First-principles data

## HfTaSi (Ima2)
DFT (PBEsol) results
Poisson's ratio νH in the Hill approximation: 0.226
polycrystalline longitudinal sound velocity: 5.239 km s⁻¹
polycrystalline shear wave velocity: 3.116 km s⁻¹
Debye temperature ΘD from the average sound velocity: 400.6 K

## K2ZrWO6 (Fm-3m)
DFT (PBEsol) results
Poisson's ratio νH in the Hill approximation: 0.248
polycrystalline longitudinal sound velocity: 7.534 km s⁻¹
polycrystalline shear wave velocity: 4.359 km s⁻¹
Debye temperature ΘD from the average sound velocity: 611.7 K

## VWIrAu (No. 47)
DFT (PBEsol) results
Poisson's ratio νH in the Hill approximation: 0.282
polycrystalline longitudinal sound velocity: 5.207 km s⁻¹
polycrystalline shear wave velocity: 2.867 km s⁻¹
Debye temperature ΘD from the average sound velocity: 389.2 K

## BaCa2Mg (No. 225)
hybrid DFT (HSE06) results
Poisson's ratio νH in the Hill approximation: 0.255
polycrystalline longitudinal sound velocity: 3.382 km s⁻¹
polycrystalline shear wave velocity: 1.939 km s⁻¹
Debye temperature ΘD from the average sound velocity: 187.6 K

## Ba3GaO (No. 221)
DFT (LDA) results
Poisson's ratio νH in the Hill approximation: 0.296
polycrystalline longitudinal sound velocity: 3.481 km s⁻¹
polycrystalline shear wave velocity: 1.874 km s⁻¹
Debye temperature ΘD from the average sound velocity: 200.5 K

## RuTe2 (ruthenium ditelluride) (No. 205)
DFT (r2SCAN) results
Poisson's ratio νH in the Hill approximation: 0.213
polycrystalline longitudinal sound velocity: 5.143 km s⁻¹
polycrystalline shear wave velocity: 3.104 km s⁻¹
Debye temperature ΘD from the average sound velocity: 363.3 K

## SrMgLa2 (No. 25)
DFT (PBEsol) results
Poisson's ratio νH in the Hill approximation: 0.292
polycrystalline longitudinal sound velocity: 2.824 km s⁻¹
polycrystalline shear wave velocity: 1.531 km s⁻¹
Debye temperature ΘD from the average sound velocity: 155.9 K

## Ti6InBi (No. 200)
DFT (r2SCAN) results
Poisson's ratio νH in the Hill approximation: 0.387
polycrystalline longitudinal sound velocity: 4.694 km s⁻¹
polycrystalline shear wave velocity: 2.012 km s⁻¹
Debye temperature ΘD from the average sound velocity: 257.0 K

## osbornite (titanium mononitride)
PET-OMAD-S (machine-learned potential) results
Poisson's ratio νH in the Hill approximation: 0.254
polycrystalline longitudinal sound velocity: 9.546 km s⁻¹
polycrystalline shear wave velocity: 5.481 km s⁻¹
Debye temperature ΘD from the average sound velocity: 862.5 K
lab value: Poisson's ratio 0.22, longitudinal speed of sound 9.4 km/s (Brillouin scattering), transverse speed of sound 5.72 km/s (Brillouin scattering), Debye temperature 636 K (rock-salt (B1))

## Cs2RbIrCl6 (No. 225)
vdW-DF-cx results
Poisson's ratio νH in the Hill approximation: 0.320

## half-Heusler VCoSn
DFT (LDA) results
Poisson's ratio νH in the Hill approximation: 0.340
polycrystalline longitudinal sound velocity: 5.633 km s⁻¹
polycrystalline shear wave velocity: 2.775 km s⁻¹
Debye temperature ΘD from the average sound velocity: 374.3 K

## HfTi2N (No. 65)
DFT (PBEsol) results
Poisson's ratio νH in the Hill approximation: 0.242
polycrystalline longitudinal sound velocity: 5.887 km s⁻¹
polycrystalline shear wave velocity: 3.434 km s⁻¹
Debye temperature ΘD from the average sound velocity: 465.4 K

## HfZr3N4 (Pm-3m)
SOGGA results
Poisson's ratio νH in the Hill approximation: 0.250
polycrystalline longitudinal sound velocity: 7.450 km s⁻¹
polycrystalline shear wave velocity: 4.301 km s⁻¹
Debye temperature ΘD from the average sound velocity: 627.9 K

## NbNi (No. 11)
DFT (PBEsol) results
Poisson's ratio νH in the Hill approximation: 0.347
polycrystalline longitudinal sound velocity: 5.785 km s⁻¹
polycrystalline shear wave velocity: 2.798 km s⁻¹
Debye temperature ΘD from the average sound velocity: 390.1 K

## TiTaWAl (No. 216)
DFT (LDA) results
Poisson's ratio νH in the Hill approximation: 0.364
polycrystalline longitudinal sound velocity: 4.909 km s⁻¹
polycrystalline shear wave velocity: 2.272 km s⁻¹
Debye temperature ΘD from the average sound velocity: 304.5 K

## TiPtAuLi (No. 119)
DFT (PBEsol) results
Poisson's ratio νH in the Hill approximation: 0.394
polycrystalline longitudinal sound velocity: 3.901 km s⁻¹
polycrystalline shear wave velocity: 1.632 km s⁻¹
Debye temperature ΘD from the average sound velocity: 223.8 K